1. C$_2$H$_3$AgClN (P2$_1$/m, monoclinic): rVV10 average volume per atom 13.5 Å³ per atom
2. AgSe$_2$Y (P2$_1$2$_1$2$_1$, orthorhombic): r2SCAN ΔE$_f$ -1.43 eV/atom
3. AuIrTi$_4$ (P4/mmm, tetragonal): PBEsol ΔE$_f$ -0.54 eV/atom
4. Ir3NiSi2 (P-4m2): HSE06 density of states N(E) averaged over approximately E$_F$ ± 0.2 eV 0.381 states/eV per atom, arithmetic mean of the Voigt and Reuss shear moduli 77.60 GPa, Hill-averaged Young's modulus 211.2 GPa, elastic stiffness constant C$_{11}$ 334.4 GPa, elastic stiffness constant C$_{12}$ 271.9 GPa, elastic stiffness constant C$_{13}$ 148.4 GPa
5. InGaPSb (P3m1): r²SCAN+D3(BJ) ΔE$_f$ -0.29 eV/atom
6. GeMgSe$_4$Zn (I$\bar{4}$, tetragonal): mTASK direction-averaged hole mass m$_h$ (harmonic mean) 0.759 mₑ
7. AlAsC$_2$Ta$_4$ (P$\bar{6}$m2, hexagonal): MACE-MPA-0 (machine-learned potential) incompressibility 219 GPa
8. CdHg2Zn2Se5 (R3m): HSE06 calculated VBM–CBM gap 0.82 eV
9. L10 MnPd (P4/mmm, tetragonal), uniaxially strained by -0.75% along [110]: r2SCAN lattice parameter a 3.176 Å, cell parameter along the c axis 2.966 Å, density ρ 8.955 g/cc, average nearest-neighbour interatomic distance 2.685 Å, shortest Mn–neighbor distance in the first coordination shell 2.685 Å, longest center-to-vertex distance in the Mn coordination polyhedron 3.176 Å [measured: unstrained MnPd (P4/mmm): a = 2.877, c = 3.585 Å (diffraction)]
10. CNi$_3$Zn (Pm$\bar{3}$m, cubic), under biaxial strain of -0.8% in the (001) plane: PBEsol density of states N(E) averaged over approximately E$_F$ ± 0.2 eV 0.934 states/eV per atom, E$_{strained}$ − E$_{unstrained}$ 1.841 meV/atom, ⟨σ$_∥$⟩ (tension positive) -3.702 GPa
11. F$_4$O$_4$P$_3$Sb (P1, triclinic): HSE06+D3(BJ) calculated VBM–CBM gap 4.44 eV
12. ordered In$_{0.5}$Ga$_{0.5}$N (R3m, rhombohedral): r2SCAN (remark: without LO-TO splitting) highest-frequency Γ mode without LO–TO splitting 702 cm⁻¹
13. Ag$_2$FeS$_4$Sn (Fmm2, orthorhombic): rev-vdW-DF2 net magnetization 0.00 μB per atom
14. Li$_3$Zn (I4/mmm, tetragonal): PBEsol average volume per atom 15.9 Å³ per atom
15. O$_7$Si$_2$SrZr (C2, monoclinic): r2SCAN (remark: without LO-TO splitting) highest-frequency Γ mode without LO–TO splitting 979 cm⁻¹
16. B2 CoGa, uniaxially strained by -1% along [001]: LDA (remark: doubtful: the average over energy may be far from the value at the Fermi level itself, and can even change the other way) density of states N(E) averaged over approximately E$_F$ ± 0.2 eV 0.684 states/eV per atom, Fermi velocity averaged over the Fermi surface 2.765 10⁵ m/s
17. CdMgZn3S2Te3 (Cm): r²SCAN+rVV10 average electron effective mass 0.16 mₑ
18. Cd$_3$S$_3$TeZn (P3m1, trigonal): PET-OMat-S (machine-learned potential) average volume per atom 26.9 Å³ per atom
19. Co$_4$FeMn (P6/mmm, hexagonal), uniaxially strained by +1.2% along [0001]: PBEsol (remark: doubtful) average volume per atom 10.7 Å³ per atom
20. Ga2N (I41/amd): r2SCAN lowest zone-center optical phonon frequency (negative if imaginary) -249.3 cm⁻¹
21. WPtNi (I4mm): r²SCAN+rVV10 average volume per atom 13.6 Å³ per atom
22. GaGeMg$_2$ (R3m, rhombohedral): r2SCAN ΔE$_f$ 0.04 eV/atom
23. Al$_2$S$_4$Sr (I422, tetragonal), under biaxial strain of -0.8% in the (110) plane: DSH calculated smallest valence-to-conduction band gap at the same k-point 5.878 eV
24. Al$_3$Ti$_4$ (P6/mmm, hexagonal): HSE06 average volume per atom 16.1 Å³ per atom
25. Cu$_3$Te$_2$ (R32, rhombohedral): revTPSS ΔE$_f$ 0.04 eV/atom
26. MgSr$_5$ (P$\bar{6}$m2, hexagonal): HSE06 calculated VBM–CBM gap 0.00 eV
27. Ag$_2$Hg$_2$P$_2$S$_5$Se$_3$ (P1, triclinic): PBEsol+D3(BJ) (remark: doubtful: it includes the strain energy of another functional's geometry) ΔE$_f$ -0.20 eV/atom
28. Li6 Lu1 P4 Y1 (C2/m, monoclinic): HISS average volume per atom 15.7 Å³ per atom
29. Al$_2$BGaP$_4$ (Pm, monoclinic): r2SCAN mean radius of the first coordination shell around the phosphorus site 2.229 Å
30. As$_3$Nb$_3$PSb$_2$Ta$_3$ (C2, monoclinic), under biaxial strain of -2.25% in the (001) plane: PET-MAD-S 1.6+D3(BJ) (machine-learned potential) average volume per atom 17.5 Å³ per atom
31. ScTaIr2 (Pm): PBEsol average volume per atom 16.1 Å³ per atom
32. B2 RuV (Pm$\bar{3}$m, cubic): BLYP density of states N(E) averaged over approximately E$_F$ ± 0.2 eV 1.930 states/eV per atom, Fermi velocity averaged over the Fermi surface 2.672 10⁵ m/s